Formula & Symmetry & Case & Method & Remark & Result & observed \\
\hline
FeB & Pnma & (001) surface, 4.0 Å film & DFT-PBEsol & - & magnetic moment 0.98 Bohr magnetons per atom & - \\
bcc K & - & - & DFT-PBEsol & - & density of states within about 0.4 eV of the Fermi energy 0.759 states/eV per atom; Hill shear modulus 1.30 GPa; aggregate Young's modulus Y (VRH) 3.49 GPa; c11 4.19 GPa; c12 3.48 GPa; c44 2.86 GPa & shear modulus 1.3 GPa (bcc), Young's modulus 3.53 GPa (bcc, 90 K), C11 3.7 GPa (300 K), C12 3.1 GPa (300 K), C44 1.88 GPa (cubic, single crystal, 295 K) \\
hexagonal Cu2ScN2Cl & P-6m2, no. 187 & - & vdW-DF-cx & - & density of states within about 0.4 eV of the Fermi energy 0.766 states/eV per atom & - \\
W3GeSi5 & Fmm2 & (100) surface, 9.1 Å film & PW91 & - & density of states within about 0.2 eV of the Fermi energy 0.548 states/eV per atom & - \\
monoclinic Ga5In2AlAs8 & Cm, no. 8 & - & DFT-r2SCAN & - & average electron effective mass 0.05 m_0 & - \\
marcasite-type NiSb2 & - & - & DFT (LDA) & - & mean atomic volume 20.3 Å^3/atom & volume 20.95 Å³/atom (diffraction) \\
cubic PdSe2 & - & point defect Co(Pd), 12.5% Co-doped & vdW-DF2 & - & density of states within about 0.4 eV of the Fermi energy 0.660 states/eV per atom & - \\
YScInN3 & Imm2 & Ge substituting for In, 1 in 5 & r²SCAN+rVV10 & doubtful: it includes the strain energy of another functional's geometry & substitution energy 1.42 eV & - \\
Nb & - & (111) slab, 13.2 Å thin film & DFT-PBE & doubtful: it includes the strain energy of another functional's geometry & surface energy per unit area 2.42 J/m2 & Nb (Im-3m): mean surface energy 2.1 J/m² (high temperature, near melting point) \\
hexagonal WO3 & P6/mmm, no. 191 & (11-20) slab, 8.6 Å thin film & DFT-PBE & - & theoretical energy band gap 0.69 eV & WO3 (P6/mmm): band gap 2.81 eV (nanostructure, UV-vis diffuse reflectance) \\
rhombohedral SiSn & R3m, no. 160 & point defect Sb(Sn) (site 4 of 5), 20% Sb-doped & DFT-PBE & doubtful & density of states within about 0.4 eV of the Fermi energy 0.332 states/eV per atom & - \\
tetragonal Ta2GaAlSr4O12 & P4/m, no. 83 & - & DFT-PBEsol & doubtful & harmonic mean of the directional hole effective masses 2.755 m_0 & - \\
rhombohedral CrBr3 & R-3, no. 148 & isolated sheet, 2L & DFT (LDA) & - & theoretical energy band gap 1.27 eV & bulk CrBr3 (R-3): optical gap 1.68 eV (4.2 K, optical absorption) \\
ScIn2AlN4 & Cm & - & DFT-r2SCAN & - & minimum interatomic distance 1.906 Å & - \\
GaAl2Sb3 & - & (11-20) film, about 9 Å thick ({110} on the underlying cubic axes), with P for the outermost Sb & PBE+D3(BJ) & - & E_vac − E_VBM 4.91 eV & - \\
corundum-type In2O3 & - & (0001) slab, 4.9 Å thin film & DFT-PBE & - & mean nearest-neighbour (NN) spacing 2.045 Å; geometric slab thickness excluding atomic radii 3.179 Å; minimum interatomic distance 2.011 Å & - \\